DFT results

We ran HSE06 on O vacancy in PbTeO3 (P41) (site 4a at 0.12 0.48 0.6) and found that its (0/2+) thermodynamic transition level above the valence band edge is 2.26 eV, its (0/2+) thermodynamic transition level below the conduction band edge is 1.56 eV, its (2-/0) thermodynamic transition level above the valence band edge is 2.97 eV and its (2-/0) thermodynamic transition level below the conduction band edge is 0.85 eV.

We ran HSE06 on N on P's site next to P on In's site in zinc-blende InP (F-43m) and found that its pairing energy (positive if bound) for (N_P-P_In)[2+] from N_P[0] + P_In[2+] is -0.05 eV and its pairing energy (positive if bound) for (N_P-P_In)[0] from N_P[0] + P_In[0] is 0.76 eV.

When Heusler SnHfPd₂(111) surface (half a plane of Sn termination above Pd) is calculated with r²SCAN, the isotropic part of the surface stress tensor (positive for tension) is 2.1 N/m.

When interstitial H in RbDyS2 (R-3m) (in the growth that favours it most) is calculated with r²SCAN+rVV10 with HSE06 band edges, the defect formation energy ΔH_D,q (q = +1, E_F = E_V) is 0.09 eV and the defect formation energy ΔH_D,q (q = -1, E_F = E_V) is 4.19 eV.

When the Sr self-interstitial (Srᵢ) in strontium dihydroxide (Pnma) (in the growth that favours it most) is calculated with r²SCAN with HSE06 band edges (remark: further charges may be stable), the ΔH_f (E_F = E_VBM + E_g/2) is 1.41 eV.

We ran r²SCAN on Tl₅Ce₃(111) surface (Cmcm) (Ce termination above Ce and 3 Tl) and found that its m_loc of the uppermost Ce sites is 1.23 μ_B.

We ran r²SCAN with HSE06 band edges on In on the Ge site (InGe) in In₂GeS₄ (Pnma) and found that its ZPL for capture of a valence-band hole (initial charge state -1) is 0.97 eV, its lattice reorganization energy λ (h⁺ capture, initial q = -1) is 0.36 eV, its average phonon energy ⟨ħω⟩ for hole trapping at a defect of charge -1 is 22 meV, its S (Huang–Rhys, lower bound) for h⁺ capture at q = -1 is 16.4, its classical energy barrier for hole capture by multiphonon emission at charge -1 is 0.26 eV and its photoluminescence peak energy for radiative recombination of a valence-band hole with the defect in charge state -1 is 0.61 eV.

When MoGaCa₂O₆(001) surface (P2₁/c) (half a plane of Ca₂O₂ termination above 2 O) is calculated with r²SCAN+U, the surface energy σ is 1.39 J/m².

When ordered Cd₀.₅Zn₀.₅O(010) surface (Pna2₁) (O termination above CdZn) is calculated with r²SCAN, the calculated band gap at the surface is 0.48 eV.

We ran r²SCAN with HSE06 band edges on interstitial Zr in K2Zr(BO3)2 (R-3m) (remark: further charges may be stable) and found that its (3+/4+) thermodynamic transition level above the valence band edge is 1.66 eV, its (3+/4+) thermodynamic transition level below the conduction band edge is 3.63 eV, its (2+/3+) thermodynamic transition level above the valence band edge is 2.58 eV, its (2+/3+) thermodynamic transition level below the conduction band edge is 2.72 eV, its (+/2+) thermodynamic transition level above the valence band edge is 3.44 eV and its (+/2+) thermodynamic transition level below the conduction band edge is 1.86 eV.

We ran r²SCAN with HSE06 band edges on an O vacancy (VO) in lanthanum zirconium oxide (C2/m) (site 2c at 0 0 0.5) and found that its full width at half maximum of the emission band at room temperature for hole capture at charge +1 is 0.64 eV.

We ran r²SCAN on the (110) surface of Fe4Pt (I4/m) (ending in Fe over Fe) and found that its electron work function is 3.96 eV.

We ran r²SCAN on the (111) surface of La2Cu3Ga (Fmmm) (ending in CuGa over 2 La) and found that its isotropic part of the surface stress tensor (positive for tension) is 1.2 N/m.

When the (101) surface of CuInGa4Se8 (P-42m) (ending in Se over Se and Ga) is calculated with r²SCAN+rVV10, the surface energy σ is 0.63 J/m².

We ran r²SCAN+rVV10 with HSE06 band edges on Zr on Sc's site in BaAgScSe3 (P21/m) and found that its full width at half maximum of the emission band at room temperature for hole capture at charge 0 is 0.28 eV.

When strontium thiocyanate (C2/c) is calculated with r²SCAN, the cell volume per atom is 19.2 Å³ per atom. Measurements on it find a volume of 19.12 Å³/atom (diffraction).

When the (101) surface of LaAgOS (P4/nmm) (ending in La over AgO) is calculated with r²SCAN, the E − E_VBM of occupied surface states is 0.29 eV and the isotropic part of the surface stress tensor (positive for tension) is 0.2 N/m.

When tavorite-type vanadium fluorophosphate(111) surface (O (out of OF) termination above PO, from the bulk band edges) is calculated with r²SCAN+U, the ionisation energy is 7.42 eV.

We ran r²SCAN on lanthanum(III) molybdate(001) surface (P4̄2₁m) (O termination above Mo) and found that its E − E_VBM of occupied surface states is 0.38 eV and its isotropic part of the surface stress tensor (positive for tension) is 1.3 N/m.

When BeGeN₂(110) surface (Pna2₁) (GeN termination above GeN and BeN) is calculated with r²SCAN, the surface energy σ is 3.01 J/m².

We ran r²SCAN with HSE06 band edges on a Mg-for-In substitution (MgIn) in ordered CuInSe₀.₅S₁.₅ (C2) and found that its (-/0) thermodynamic transition level above the valence band edge is 0.05 eV and its (-/0) thermodynamic transition level below the conduction band edge is 1.04 eV.

We ran HSE06 on Cu₂LuO₄(110) surface (I4₁/a) (O termination above 2 Cu, from the bulk band edges) and found that its CBM depth below vacuum is 5.11 eV.

We ran r²SCAN on a random mixed crystal of W₀.₂₃₈Mo₀.₇₆₂Si₂ (I4/mmm) and found that its formation energy is -0.43 eV/atom.

When an isolated As solute atom in Cr₅Ge₃ (I4/mcm) is calculated with r²SCAN (remark: it replaces Ge), the ΔH_sol at saturation is 0.46 eV and the solute relaxation volume is 2.1 Å³ per solute atom.

When a random mixed crystal of Ca₀.₇₅Sr₀.₂₅SnO₃ (Pnma) is calculated with HSE06, the calculated band gap is 3.98 eV.

When Ni₄Mn(121) surface (I4/m) (Ni4Mn termination above Ni4Mn) is calculated with r²SCAN, the surface energy σ is 2.01 J/m².

When Co₃Rb₂S₄(112) surface (Ibam) (half a plane of Co termination above RbS) is calculated with r²SCAN, the m_loc of the uppermost Co sites is 2.09 μ_B.

When vacancy-mediated Zr diffusion on the Ga sublattice in zinc blende gallium monoarsenide (-2 charge state) is calculated with r²SCAN, the migration barrier in all three dimensions is 2.05 eV and the highest transition-state energy among solute hops is 0.35 eV.

We ran r²SCAN with HSE06 band edges on a Br-for-N substitution (BrN) in β-trisilicon tetranitride (site 2c at 1/3 2/3 0.25) (remark: further charges may be stable) and found that its (+/2+) thermodynamic transition level above the valence band edge is 2.39 eV, its (+/2+) thermodynamic transition level below the conduction band edge is 3.38 eV, its (0/+) thermodynamic transition level above the valence band edge is 3.15 eV and its (0/+) thermodynamic transition level below the conduction band edge is 2.62 eV.

We ran r²SCAN on barium calcium tungsten oxide(001) surface (I4/m) (half a plane of Ba termination above O, from the bulk band edges) and found that its ionisation energy is 4.22 eV.

We ran r²SCAN on the (023) surface of alpha-PbO2-type SnO2 (Pbcn) (ending in SnO2 over SnO2) and found that its E − E_VBM of occupied surface states is 0.24 eV and its isotropic part of the surface stress tensor (positive for tension) is 0.8 N/m.

When AuCuSc(001) surface (I4mm) (Cu termination above Au) is calculated with r²SCAN, the electron work function is 3.91 eV.